Computed values

PET-OMAD-S (machine-learned potential) predicts that Bi2ZnS4 in I-42d has a cell volume per atom of 25 Å^3/atom.
DFT-LDA predicts that Bi2Sb2Se3Te3 in Cm (remark: doubtful: it relaxed to a cell whose proportions differ from the given one's by over 8%) has a cell volume per atom of 29 Å^3/atom.
SevenNet-l3i5 (machine-learned potential) predicts that Cs2SiCl2F4 in I4/mmm (remark: doubtful: it relaxed to a cell whose proportions differ from the given one's by over 8%) has a cell volume per atom of 25 Å^3/atom.
DFT (PBEsol) predicts that CrGe2Se3 in Immm has a cell volume per atom of 20 Å^3/atom.
PET-OMat-S (machine-learned potential) predicts that Sc3AlN4 in I4/mmm has a cell volume per atom of 11 Å^3/atom.
PET-MAD-S 1.6 (machine-learned potential) gives PbAlGeH in P3m1 a cell volume per atom of 20 Å^3/atom.
DFT (PBEsol) predicts that Cs2NaSbCl6 in P4/mmm has a cell volume per atom of 31 Å^3/atom.
MACE-MPA-0 (machine-learned potential) gives SrPd4Pt in Cmmm a cell volume per atom of 19 Å^3/atom.
Experiment gives AgTlTe (Pnma) a volume of 27.63 Å³/atom (diffraction). MACE-MPA-0 (machine-learned potential) gives AgTlTe in Pnma a cell volume per atom of 29 Å^3/atom.
DFT (PBEsol) predicts that Sn2S3Se in R-3m has a cell volume per atom of 24 Å^3/atom.
When CoPt (P4/mmm) is measured, the volume is 13.34 Å³/atom (diffraction). DFT (PBEsol) predicts that fct CoPt has a cell volume per atom of 13 Å^3/atom.
In the lab, LiAu3 (Pm-3m) shows a volume of 15.68 Å³/atom (diffraction). DFT (PBEsol) predicts that L12 LiAu3 has a cell volume per atom of 16 Å^3/atom.
In the lab, AuGa (Pnma) shows a volume of 17.14 Å³/atom (diffraction). PET-MAD-S 1.6 (machine-learned potential) predicts that AuGa in Pnma has a cell volume per atom of 18 Å^3/atom.
r2SCAN meta-GGA gives SnGeSe2 in Cm a cell volume per atom of 26 Å^3/atom.
TPSS gives SiGeO4 in I41md a cell volume per atom of 9 Å^3/atom.
EAM (force field) gives PtPdNi2 in Pmmm a cell volume per atom of 13 Å^3/atom.